Computed values

Task: estimate the LDA result for cubic SrHfPb₂O₆ (space group F4̄3m, cubic) (remark: doubtful).
Answer: hole mass (harmonic mean over directions) 1.417 m_e

Q: What does WC give for cubic RbPbRhF₆ (space group F4̄3m, cubic) (at 6 GPa) (remark: doubtful)?
A: The hole mass (harmonic mean over directions) is 4.781 m_e.

Q: What does PBEsol+D3(BJ) give for wurtzite CdS (space group P63mc) (+1% uniaxial strain along [1-100], other dimensions held)?
A: The hole mass (harmonic mean over directions) is 0.307 m_e.
When unstrained CdS (P63mc) is measured, the hole mass is 0.8 m_e (density-of-states).

Q: What does MS2 give for tetragonal BaSnO₃ (barium stannate) (space group P4/mmm, tetragonal) (on the lattice of BaTiO3) (remark: doubtful)?
A: The hole mass (harmonic mean over directions) is 0.939 m_e.

Q: What does mBJ give for trigonal Sr₃HfTiMnO₉ (space group P3m1, trigonal) (on the lattice of Ba3HfTiMnO9)?
A: The hole mass (harmonic mean over directions) is 1.524 m_e and the largest spin moment on one atom is 2.537 μB.

Q: What does GGA-PBEsol give for K2GeBr4 (space group I4/mmm)?
A: The hole mass (harmonic mean over directions) is 0.133 m_e, the shear modulus (Hill average) is 7.93 GPa, the Young's modulus (Hill average) is 20.93 GPa, the elastic constant C11 is 46.31 GPa and the elastic constant C12 is 4.52 GPa.

Task: estimate the GGA-PBEsol result for CdAsP (space group C2) (on the lattice of CdSbP) (remark: doubtful: the gap is so narrow that the bands may be inverted).
Answer: hole mass (harmonic mean over directions) 0.646 m_e

Q: What does LDA give for monoclinic C₂H₄N₂O₂ (space group P2₁/c, monoclinic)?
A: The hole mass (harmonic mean over directions) is 2.594 m_e.

Task: estimate the GGA-PBEsol result for hexagonal RbY₂TlSe₄ (space group P6̄m2, hexagonal) (+1% biaxial strain in the (11-20) plane).
Answer: hole mass (harmonic mean over directions) 0.578 m_e, energy relative to the unstrained cell 1.375 meV/atom and mean in-plane stress, positive in tension 0.795 GPa

Q: What does r2SCAN+D3(BJ) give for triclinic C₃₄H₄₄ (space group P1̄, triclinic) (at 4.5 GPa) (remark: doubtful)?
A: The hole mass (harmonic mean over directions) is 3.329 m_e.

Q: What does r2SCAN+D4 give for C6N6O3 (space group P21) (remark: doubtful)?
A: The hole mass (harmonic mean over directions) is 8.179 m_e.

Task: estimate the LDA result for Na2Bi2O2SSe (space group P4mm).
Answer: hole mass (harmonic mean over directions) 0.737 m_e

Task: estimate the WC result for monoclinic Sc₂GeO₅ (space group C2/c, monoclinic) (-1% uniaxial strain along [010]).
Answer: hole mass (harmonic mean over directions) 2.829 m_e

Q: What does GGA-PBEsol give for rhombohedral BaTl₂Se₂O₈ (space group R3̄m, rhombohedral) (+3.6% shear strain between [0001] and [11-20]) (remark: doubtful)?
A: The hole mass (harmonic mean over directions) is 2.109 m_e.

Task: estimate the HSE06+D3 result for tetragonal NbF₅ (niobium pentafluoride) (space group P4/n, tetragonal) (at 3 GPa) (remark: doubtful).
Answer: hole mass (harmonic mean over directions) 6.919 m_e

Task: estimate the r²SCAN result for FeBiTe (space group P21/c).
Answer: hole mass (harmonic mean over directions) 0.501 m_e

Q: What does rev-vdW-DF2 give for LaSeCl (space group Pmmn)?
A: The hole mass (harmonic mean over directions) is 0.668 m_e.

Task: estimate the vdW-DF-C09 result for tetragonal KLiCrO₄ (space group I4̄, tetragonal) (+2% biaxial strain in the (001) plane) (remark: doubtful).
Answer: hole mass (harmonic mean over directions) 6.383 m_e

Q: What does PBEsol+D3+SOC give for fcc krypton?
A: The hole mass (harmonic mean over directions) is 1.903 m_e.

Task: estimate the r²SCAN result for rhombohedral As₂S₂Se (space group R3̄m, rhombohedral) (-0.75% biaxial strain in the (0001) plane).
Answer: hole mass (harmonic mean over directions) 0.530 m_e

Q: What does r²SCAN give for monoclinic Cu₂SiS₃ (+3% biaxial strain in the (001) plane)?
A: The hole mass (harmonic mean over directions) is 1.037 m_e, the energy relative to the unstrained cell is 16.50 meV/atom and the mean in-plane stress, positive in tension is 4.831 GPa.

Task: estimate the GFN1-xTB (tight binding) result for WSe2 (space group P-6m2) (at 0.5 GPa).
Answer: hole mass (harmonic mean over directions) 0.866 m_e
When WSe2 (1H monolayer, P63/mmc) is measured, the hole mass is 0.4 m_e (monolayer, doped, scanning SET compressibility).

Task: estimate the BEEF-vdW result for orthorhombic CO (carbon monoxide) (space group Pnma, orthorhombic) (at 2 GPa) (remark: doubtful).
Answer: hole mass (harmonic mean over directions) 4.838 m_e

Task: estimate the r²SCAN result for trigonal TlNiScF₆ (space group P312, trigonal) (remark: doubtful).
Answer: hole mass (harmonic mean over directions) 7.794 m_e